First-principles data

Task: estimate the DFT-r2SCAN result for MgCdGeSiO6 (R3) (+1.5% biaxial strain in the (0001) plane).
Answer: volume 10.3 Å3/atom

Q: What does DFT-PBEsol give for CuZn5O6 (P3m1) (applied [11-20]–[0001] shear of +0.75%) (remark: doubtful)?
A: The mean density of states in a window of roughly ±0.4 eV centred on EF is 0.244 states/eV per atom and the spin polarization near the Fermi level is -23.46 %.

Q: What does rigid-ion Morse (force field) give for ordered Mg0.5Zn0.5O (P3m1) ((0001) biaxial strain, ε = +1.5%)?
A: The strain energy is 2.187 meV/atom and the average of the two in-plane principal stresses (tension taken as positive) is 1.818 GPa.

Task: estimate the PET-MAD-S 1.6 (machine-learned potential) result for K2PbSnH6 (P4/mmm).
Answer: formation enthalpy 0.11 eV/atom

Q: What does DFT (LDA) give for zinc-blende GaAs (F-43m)?
A: The volume is 22.3 Å3/atom.
Measurements on it find a volume of 22.59 Å³/atom (diffraction).

Task: estimate the DFT-PBE result for Ba2CuWO6 (P4/mmm) (ordering with P4/mmm symmetry, 33% of pairs unlike) (remark: doubtful: it includes the strain energy of another functional's geometry).
Answer: total energy with respect to the Fm-3m-ordered phase 39.67 meV/atom

Q: What does DFT-PBE give for Na2TaNbO6 (R3)?
A: The me* is 0.73 m0.

Task: estimate the DFT-PBEsol result for Sr2ZrTiO6 (Amm2).
Answer: lattice constant a 7.930 Å, lattice constant b 5.724 Å, length of lattice vector c 5.792 Å, density ρ 5.184 g/cc and mean nearest-neighbour distance 2.056 Å